DFT results

Calculations on the Ce(Y) defect in yttrium vanadium oxide YVO4 in I41/amd (1 in 6) with GGA-PBEsol yield a lattice parameter along the a axis of 7.136 angstrom, a cell parameter along the c axis of 6.268 angstrom, a mean dopant–neighbour distance over the 8 closest atoms of 2.392 angstrom and a relative change in volume per atom of 1.230 %.
With r²SCAN, we obtain for the Cu(Mn) defect (next to 8 Mn) in Heusler-type Mn3Si (1 in 24) (remark: doubtful) a lattice parameter along the a axis of 5.830 angstrom and a relative change in volume per atom of 14.64 %.
Calculations on Pd substituting for Cu in Ti3Co2Cu3 in P-62m (1 in 9) with r²SCAN yield a lattice parameter along the a axis of 6.572 angstrom, a cell parameter along the c axis of 2.844 angstrom, a mean dopant–neighbour distance over the 12 closest atoms of 2.740 angstrom and a relative change in volume per atom of 0.586 %.
Calculations on the Al(Sn) defect in Sn3PtS7Te in R3m (1 in 6) with r²SCAN yield a lattice parameter along the a axis of 7.532 angstrom, a cell parameter along the c axis of 17.46 angstrom, a mean dopant–neighbour distance over the 6 closest atoms of 2.514 angstrom and a relative change in volume per atom of -3.186 %.
Calculations on GaAl3P2As2 in Amm2 with r²SCAN yield a lattice parameter along the a axis of 3.941 angstrom, a lattice parameter b of 7.876 angstrom and a cell parameter along the c axis of 11.14 angstrom.
Calculations on the Rh(Mo) defect in Cr3Si-type Mo3Si (1 in 24) with r²SCAN yield a lattice parameter along the a axis of 4.882 angstrom, a mean dopant–neighbour distance over the 14 closest atoms of 2.841 angstrom and a relative change in volume per atom of -0.159 %.
Calculations on Ag substituting for Mg in MgGeAs2 in I-42d (1 in 10) with r²SCAN yield a lattice parameter along the a axis of 5.972 angstrom, a cell parameter along the c axis of 11.01 angstrom, a mean dopant–neighbour distance over the 4 closest atoms of 2.573 angstrom and a relative change in volume per atom of -0.321 %.
Calculations on the Sb(S) defect in HgIn4P4S in R3m (1 in 4) with r²SCAN yield a lattice parameter along the a axis of 4.181 angstrom, a cell parameter along the c axis of 51.84 angstrom, a mean dopant–neighbour distance over the 4 closest atoms of 2.748 angstrom and a relative change in volume per atom of 1.357 %.
Calculations on Y6Sb5Se in C2/m with r²SCAN yield a lattice parameter along the a axis of 7.533 angstrom, a lattice parameter b of 13.02 angstrom and a cell parameter along the c axis of 7.518 angstrom.
With r²SCAN, we obtain for GeSi8C in Imm2 a lattice parameter along the a axis of 3.702 angstrom, a lattice parameter b of 3.709 angstrom and a cell parameter along the c axis of 26.40 angstrom.
With r²SCAN, we obtain for Hf9Zr13Ta2N24 in P31m (close pair) a lattice parameter along the a axis of 5.455 angstrom, a cell parameter along the c axis of 21.88 angstrom and a minimum Ta–Ta separation of 3.150 angstrom.
With r²SCAN, we obtain for the Ge(Si) defect in cobalt zirconium silicide Co2ZrSi2 in I4/mmm (1 in 10) a lattice parameter along the a axis of 3.726 angstrom, a cell parameter along the c axis of 9.642 angstrom, a mean dopant–neighbour distance over the 5 closest atoms of 2.309 angstrom and a relative change in volume per atom of 0.793 %.
With HSE06, we obtain for Cu2ZnSnS3Se in P1 a lattice parameter along the a axis of 7.824 angstrom, a lattice parameter b of 10.31 angstrom and a cell parameter along the c axis of 10.31 angstrom.
Calculations on the Li(Zn) defect (site 2 of 3) in intermetallic Sr2Au3Zn4Al in C222 (1 in 12) with r²SCAN yield a lattice parameter along the a axis of 6.097 angstrom, a lattice parameter b of 6.084 angstrom, a cell parameter along the c axis of 11.28 angstrom, a mean dopant–neighbour distance over the 4 closest atoms of 2.673 angstrom and a relative change in volume per atom of 0.154 %.
With r²SCAN, we obtain for the Hg(Au) defect in cesium gold hydride Cs4AuH3 in Pmmm (1 in 4) a lattice parameter along the a axis of 4.547 angstrom, a lattice parameter b of 6.791 angstrom, a cell parameter along the c axis of 9.700 angstrom, a mean dopant–neighbour distance over the 6 closest atoms of 3.634 angstrom and a relative change in volume per atom of 0.152 %.
With r²SCAN, we obtain for the P(Te) defect (site 1 of 3) in La2SbTe3 in P4/nmm (4.17% P) a lattice parameter along the a axis of 4.462 angstrom, a cell parameter along the c axis of 19.09 angstrom and a relative change in volume per atom of -0.951 %.
With r²SCAN, we obtain for the Re(Au) defect in purple plague (AuAl2) in Fm-3m (1 in 16) a lattice parameter along the a axis of 6.015 angstrom, a mean dopant–neighbour distance over the 8 closest atoms of 2.524 angstrom and a relative change in volume per atom of 0.222 %.
Calculations on Sc3GeS2 in P-3m1 with r²SCAN yield a lattice parameter along the a axis of 3.761 angstrom and a cell parameter along the c axis of 9.260 angstrom.
With r²SCAN, we obtain for the Pd(Cu) defect (next to 3 Ag and 9 Cu) in intermetallic CoAg2Cu in P3m1 (11.1% Pd) (remark: doubtful: the cells may differ in a second way, such as a distortion that only some of them made, so their differences needn't come from the stated change) a lattice parameter along the a axis of 2.755 angstrom, a cell parameter along the c axis of 26.56 angstrom, a mean dopant–neighbour distance over the 12 closest atoms of 2.731 angstrom and a relative change in volume per atom of 1.061 %.
With r²SCAN, we obtain for the niobium arsenide NbAs2 in C2/m a lattice parameter along the a axis of 9.373 angstrom, a lattice parameter b of 3.420 angstrom and a cell parameter along the c axis of 7.846 angstrom. In experiments on NbAs2 (C2/m), a = 9.356, c = 7.797 Å (monoclinic C12/m1, powder XRD, on the paper's own axes).
Calculations on the Te(Sb) defect in strontium manganese antimonide SrMn2Sb2 in P-3m1 (1 in 12) with r²SCAN yield a lattice parameter along the a axis of 4.588 angstrom, a cell parameter along the c axis of 7.733 angstrom, a mean dopant–neighbour distance over the 4 closest atoms of 2.847 angstrom and a relative change in volume per atom of -0.251 %.
With r²SCAN, we obtain for the Ni(Cu) defect in copper tin antimonide CuSnSb in F-43m (1 in 8) a lattice parameter along the a axis of 6.484 angstrom, a mean dopant–neighbour distance over the 8 closest atoms of 2.754 angstrom and a relative change in volume per atom of -1.416 %.
With r²SCAN, we obtain for the rubidium silver carbide RbAgC2 in P4/mmm a lattice parameter along the a axis of 4.499 angstrom, a cell parameter along the c axis of 5.290 angstrom, a density ρ of 3.372 g/cm³, an average nearest-neighbor distance of 1.937 angstrom and a Rb–neighbour distance averaged over the 8 closest atoms of 3.241 angstrom.
Calculations on the tungsten titanium vanadium carbide WTi2VC4 in R-3m with r²SCAN yield a lattice parameter along the a axis of 3.023 angstrom and a cell parameter along the c axis of 29.85 angstrom.